DFT results

## BaCoGeO4 (Cc, monoclinic)
r²SCAN+U results
highest magnetic moment on any atom: 2.47 Bohr magnetons
magnetic polarization J: 0.00 T
E(lowest non-FM order) − E(FM): -1 meV per magnetic atom

## RbCr3O8 (P-3m1, trigonal)
r²SCAN results
highest magnetic moment on any atom: 2.19 Bohr magnetons
magnetic polarization J: 0.00 T
E(lowest non-FM order) − E(FM): -19 meV per magnetic atom

## RbCrTi3O8 (Cm)
r²SCAN+rVV10 results
highest magnetic moment on any atom: 2.34 Bohr magnetons
magnetic polarization J: 0.00 T
E(lowest non-FM order) − E(FM): -2 meV per magnetic atom

## CaCuGe (P63/mmc)
r²SCAN results
highest magnetic moment on any atom: 0.07 Bohr magnetons
magnetic polarization J: 0.06 T
abs((N_↑ − N_↓)/(N_↑ + N_↓)) at EF: 47 %
E(lowest non-FM order) − E(FM): 15 meV per magnetic atom

## FeO (I4/mmm)
r²SCAN+U results
highest magnetic moment on any atom: 3.37 Bohr magnetons
magnetic polarization J: 0.00 T
E(lowest non-FM order) − E(FM): -59.4 meV per magnetic atom
experiment: FeO (Fm-3m): ordered moment = 4.03 μB (for Fe, for the composition Fe₀.₉₉O, at 8 K, by neutron diffraction, on a powder)

## Ti8Co16Ga3Ge4C2 (R-3m)
r²SCAN results
highest magnetic moment on any atom: 1.22 Bohr magnetons
magnetic polarization J: 0.45 T
abs((N_↑ − N_↓)/(N_↑ + N_↓)) at EF: 100 %
E(lowest non-FM order) − E(FM): 114 meV per magnetic atom

## Cs2GdInO4 (P21, monoclinic)
r²SCAN results
remark: the magnetic order is undecided
highest magnetic moment on any atom: 6.80 Bohr magnetons
magnetic polarization J: 0.45 T
E(lowest non-FM order) − E(FM): 0.0 meV per magnetic atom

## W2FeB2 (P4/mbm, tetragonal)
GGA-PBEsol results
remark: the magnetic order is undecided
highest magnetic moment on any atom: 1.47 Bohr magnetons
magnetic polarization J: 0.37 T
abs((N_↑ − N_↓)/(N_↑ + N_↓)) at EF: 44 %
E(lowest non-FM order) − E(FM): 3 meV per magnetic atom

## Na2TcO2 (C2/m)
r²SCAN results
highest magnetic moment on any atom: 1.25 Bohr magnetons
magnetic polarization J: 0.00 T
E(lowest non-FM order) − E(FM): -201 meV per magnetic atom

## Ca2MnO3 (Fddd, orthorhombic)
HSE06 results
highest magnetic moment on any atom: 4.34 Bohr magnetons
magnetic polarization J: 0.00 T
E(lowest non-FM order) − E(FM): -10 meV per magnetic atom

## Gd2OSe2 (Pnma, orthorhombic)
r²SCAN+rVV10 results
highest magnetic moment on any atom: 6.87 Bohr magnetons
magnetic polarization J: 0.00 T
E(lowest non-FM order) − E(FM): -5 meV per magnetic atom

## AgFeS2 (Pmc21, orthorhombic)
r²SCAN results
highest magnetic moment on any atom: 3.39 Bohr magnetons
magnetic polarization J: 0.00 T
E(lowest non-FM order) − E(FM): -488.5 meV per magnetic atom